{"formula": "Co3RhS6", "sg": "R-3, No. 148", "xc": "DFT-HSE06", "computed minimum vertical gap between the valence and conduction bands [eV]": 0.40, "computed band gap with SOC [eV]": 0.39, "computed smallest same-k valence-to-conduction gap with SOC [eV]": 0.39}
{"formula": "V4O5F7", "sg": "P1, No. 1", "xc": "r²SCAN+U", "distance to the convex hull [meV atom⁻¹]": 3, "ρ [g/cm^3]": 3.51}
{"formula": "Sc4Pd2Zn5", "sg": "P2/m", "xc": "DFT-r2SCAN", "product of resistivity and electron mean free path along the least favourable axis [×10⁻¹⁶ Ω m²]": 21.8}
{"formula": "CaPd4Ge2", "sg": "P42/mnm, No. 136", "xc": "DFT-r2SCAN", "Vzz(Ca) [×10²¹ V/m²]": 1.45, "Ca quadrupolar asymmetry parameter ηQ": 0.67, "Ca quadrupolar coupling magnitude [MHz]": 1.44, "highest zero-field quadrupole resonance frequency of the Ca nuclei [MHz]": 0.293, "Vzz(Pd) [×10²¹ V/m²]": -4.65, "Pd quadrupolar asymmetry parameter ηQ": 0.09}
{"formula": "Mg2ZrRh3", "sg": "P-3m1", "xc": "DFT-r2SCAN", "R(450 nm) [%]": 47, "R(550 nm) [%]": 53, "R(633 nm) [%]": 54, "R(650 nm) [%]": 55}
{"formula": "LaSnOS2", "sg": "P4/nmm, No. 129", "xc": "DFT-r2SCAN", "average net Bader charge per La atom [e]": 2.07, "average net Bader charge per Sn atom [e]": 1.31, "average net Bader charge per O atom [e]": -1.33, "average net Bader charge per S atom [e]": -1.03}
{"formula": "Ba2Pd6InAl", "sg": "C2/m", "xc": "DFT-r2SCAN", "unscreened Drude plasma energy [eV]": 3.27, "minimum principal-axis bare plasma energy ħω_p,min [eV]": 3.03, "solar absorptance of an opaque sample [%]": 47, "luminous transmittance of a 10 nm thick film [%]": 24, "spectral extent of optical hyperbolicity [eV]": 0.00, "avg. Im ε_inter for λ from 800 to 2500 nm": 23}
{"formula": "AsIO5", "sg": "Cc", "xc": "DFT-HSE06", "computed bandgap energy [eV]": 3.9}
{"formula": "CaPtSn", "sg": "Pnma", "xc": "DFT-r2SCAN", "unscreened Drude plasma energy [eV]": 3.94, "minimum principal-axis bare plasma energy ħω_p,min [eV]": 3.10, "lowest plasmon energy ħω_pl [eV]": 12.98, "localized surface plasmon resonance quality factor −ε1/ε2 at 633 nm": 0.33, "solar absorptance of an opaque sample [%]": 43, "luminous transmittance of a 10 nm thick film [%]": 43}
{"formula": "V2O3(OH)3", "sg": "P-1, No. 2", "xc": "DFT-HSE06", "computed minimum vertical gap between the valence and conduction bands [eV]": 1.41}
{"formula": "Sr5Nb4O15", "sg": "P-3c1", "xc": "DFT-HSE06", "computed minimum vertical gap between the valence and conduction bands [eV]": 4.42, "computed band gap with SOC [eV]": 4.37, "observed": "band gap = 4.04 eV (powder, diffuse reflectance onset), optical gap = 4.04 eV (at an unstated temperature, from the onset of diffuse reflectance, on a powder)"}
{"formula": "BaSr7Mn3Ti5O24", "sg": "Cm, No. 8", "xc": "r²SCAN+U", "distance to the convex hull [meV atom⁻¹]": 21, "ρ [g/cm^3]": 5.46}